When a (10-10) slab of 4H-SiC (10.7 Å film, hydrogen-capped) is calculated with HSE06@PBE, the theoretical band gap is 3.6 eV. When bulk SiC (4H polytype, P63mc) is measured, the band gap is 3.26 eV.
We ran DFT (PBE) on a S(P) center in cubic BaPtP (P2_13) (1 in 8) and found that its density of states within about 0.4 eV of the Fermi level is 0.416 states/eV per atom.
We ran LAK on a V(N)[0] center (next to 4 Sn) in cubic ordered Ge0.5Sn2.5N4 (F-43m) (28-atom cell) (remark: doubtful: the moment doesn't fit the electron count, so bands are partly filled on this k-mesh) and found that its net spin moment of the cell is 0.607 μB and its largest spin moment on one atom is 0.123 μB.
We ran DFT (LDA) on a sheet of WReS2Te2 (Pm) (1 layer) (remark: doubtful: it includes the strain energy of another functional's geometry) and found that its formation energy is -0.3 eV/atom.
We ran optB88-vdW on monoclinic TiSnSe4 (P2/m) and found that its density of states within about 0.2 eV of the Fermi level is 0.333 states/eV per atom.
When orthorhombic Cu3PS4 (Pmn2_1) is calculated with PET-OMat-S (machine-learned potential), the formation energy is -0.3 eV/atom.
We ran PET-MAD-S 1.6 (machine-learned potential) on a (10-10) slab of ε-TaN (P-62m) (12.0 Å film) and found that its surface energy is 2.9 J/m2.
When a (10-10) slab of trigonal Rb2SnF6 (P-3m1) (10.7 Å film) is calculated with DFT (r2SCAN), the ionization energy is 7.9 eV.
When rhombohedral MgScGaO4 (R3m) is calculated with DFT (PBE) (remark: doubtful: it includes the strain energy of another functional's geometry), the formation energy is -2.6 eV/atom.
When CdNi2O4 (Fd-3m) is calculated with PBEsol+U, the theoretical band gap is 0.0 eV.
When a V(Co)[0] center in cubic ZrCo2 (Fd-3m) (24-atom cell, Zr-rich) is calculated with DFT (LDA) (remark: doubtful: it includes the strain energy of another functional's geometry), the formation energy is 2.1 eV.
We ran DFT (PBE) on a (010) slab of orthorhombic ordered Cd0.5Zn0.5O (Pmc2_1) (18.2 Å film) and found that its electron affinity is 5.2 eV.